Calculated properties

RhIr (P4/mmm) by BLYP → average DOS within approximately ±0.4 eV of the Fermi level 1.357 states/eV per atom, mixing energy relative to Ir and Rh in the Fm-3m structure -6.065 meV per atom
antifluorite Na2Se (Fm-3m), at p = 2 GPa by DFT-PBEsol → calculated Eg 2.19 eV
AlSb (F-43m), +1.5% uniaxial strain along [111] by GLLB-SC → me* 0.38 m_0; vs expt.: unstrained AlSb (F-43m): electron mass = 0.3 m_e (optical)
NaCl-type SnP by PBE+rVV10L → incompressibility 79 GPa
B2 ZnZr by DFT (LDA) → average DOS within approximately ±0.2 eV of the Fermi level 0.284 states/eV per atom
Ni3Si (Pm-3m) by WC → calculated Eg 0.00 eV; vs expt.: band gap = 0 eV (metallic, no gap)
c-BAs by PBE+D3 → V/N 13.8 Å3/atom; vs expt.: volume = 13.63 Å³/atom (diffraction)
ScS (Fm-3m), fixed YS cell by DFT (r2SCAN) → average DOS within approximately ±0.2 eV of the Fermi level 0.679 states/eV per atom, average Fermi velocity 6.005 10⁵ m/s, direction-averaged Drude plasma frequency 5.659 eV, bulk resistivity × MFP, directional mean 9.721 10⁻¹⁶ Ω m²
graphite (C) (P63/mmc), at p = 4 GPa by rev-vdW-DF2 → C44 10.23 GPa, polycrystalline Poisson's ratio ν (Hill average) 0.218; vs expt.: C (graphite, P63/mmc) at ambient pressure: C44 = 3.84 GPa (inelastic neutron scattering), Poisson's ratio = 0.31 (polycrystal, 298 K, isotropic graphite, extrapolated to zero porosity)
HgCdS2 (P-4m2) by LAK → HgS–CdS mixing energy (F-43m endmembers as reference) 2.655 meV per atom
rock-salt BaSe (Fm-3m), at 1.5 GPa by DFT-PBEsol (remark: doubtful) → coefficient of linear expansion at 300 K averaged over the three principal axes 11.47 ppm/°C
perovskite CdCsF3, biaxially strained by +2% in the (001) plane by DFT (r2SCAN) → me* 0.42 m_0